DFT results

Sn2BiNbO6 in R3 | LDA | mean electron mass: 1.14 m_e
Ge2H4O2SSe in Pc, #7, at 4 GPa | optB88-vdW | mean electron mass: 0.64 m_e
C20H10Br8O4 in P-1, #2 | TASK (remark: doubtful) | mean electron mass: 2.34 m_e
In2Se5 in Cc, #9, -2% uniaxial strain along [100] | rev-vdW-DF2 | mean electron mass: 0.23 m_e
BaO6PdSe2 in C2/c, #15 | PBEsol (remark: doubtful) | mean electron mass: 3.92 m_e
Sr3N2 in C2/m, +3% uniaxial strain along [100], other dimensions held | r2SCAN | mean electron mass: 0.25 m_e
In3O4V in Imm2, #44 | PBEsol | mean electron mass: 0.57 m_e
ordered ZnS0.25Se0.5Te0.25 in Pmm2, #25, at 2 GPa | PBEsol | mean electron mass: 0.11 m_e
chalcopyrite BCuSe2, +0.5% biaxial strain in the (100) plane | PBEsol | mean electron mass: 0.42 m_e
p-chloranil (C6Cl4O2), +1.5% biaxial strain in the (001) plane, other dimensions held | GAM (remark: doubtful) | mean electron mass: 5.38 m_e
C14H14N4O4 in P-1, #2 | r²SCAN+D3(BJ) (remark: doubtful) | mean electron mass: 3.63 m_e
SnS in P21/m | M06-SX | mean electron mass: 0.22 m_e; vs expt.: SnS (orthorhombic, Pnma): electron mass = 0.45 m_e (density-of-states)
C2H6Zn in P2_1/c, #14 | rVV10 | mean electron mass: 1.09 m_e
CsTe4TlY2 in P-6m2, #187 | PBEsol | mean electron mass: 0.49 m_e
Bi12HfO20 in I23, #197 | TPSS | mean electron mass: 0.54 m_e
strontium fluorotitanate (SrTiF6) in R-3m, #166 | PBEsol | mean electron mass: 4.42 m_e
ordered ScInSe0.5S2.5 in Cm, #8 | r²SCAN+D3(BJ) | mean electron mass: 0.25 m_e
bismuth trisulfide (Bi2S3) in Pccn, #56 | revTPSS | mean electron mass: 0.34 m_e; vs expt.: Bi2S3 (Pnma): electron mass = 0.76 m_e (polycrystal, 3.4e+19 carriers per cm³, 295 K)
silver(I) cyanide (AgCN) in R3m, #160 | mTASK | mean electron mass: 0.70 m_e
CuLuO3 in Pbcm, #57, +2.25% shear strain between [010] and [001] | r2SCAN (remark: doubtful) | mean electron mass: 4.38 m_e
As2B7N2P3 in R3m, #160 | HLE16 | mean electron mass: 0.34 m_e
tin(IV) sulfide (SnS2) in Fd-3m, #227 | GLLB-SC | mean electron mass: 0.46 m_e
yttrium oxytelluride (Y2O2Te) in I4/mmm, #139, +2% biaxial strain in the (110) plane | rSCAN (remark: doubtful) | mean electron mass: 1.63 m_e
indium sesquioxide (In2O3) in Pbcn, #60, +2.4% shear strain between [001] and [010] | r2SCAN | mean electron mass: 0.17 m_e; vs expt.: unstrained In2O3 (Ia-3): electron mass = 0.3 m_e (density-of-states)